Simulation summary

formula, symmetry, system, functional, calculated band gap [eV], experiment
CuPt-ordered GaP₀.₅As₀.₅, -, -, HSE06@PBE, 1.98, "GaP0.5As0.5 (alloy, F-43m): band gap = 2.0 eV (300 K)"
RuAuGe₂, Pmn2₁, "(100) facet, 3.7 Å thick film", PBEsol, 0.00, -
SnGe2Se2Te, P3m1, "(11-20) surface, 8.3 Å film", HSE06@PBE, 1.17, -
SrS, -, "slab model of the (110) surface, t ≈ 8 Å, outermost Sr atoms replaced with Ca", SCAN, 2.70, -
HfVSi, P4/nmm, -, r2SCAN+rVV10, 0.00, -
zinc-blende Si₀.₅Ge₀.₅, -, -, GW (G0W0 from PBE), 1.02, "Si0.5Ge0.5 (alloy, amorphous): optical gap = 1.43 eV (film, hydrogenated a-Si,Ge:H, about 50 at.% Ge, magnetron sputtered, Tauc plot)"
In₂AlNP₂, P3m1, -, HSEsol, 0.00, -
MnP-type PtGe, Pnma, -, SCAN, 0.00, "band gap = 0 eV (a metal, no gap)"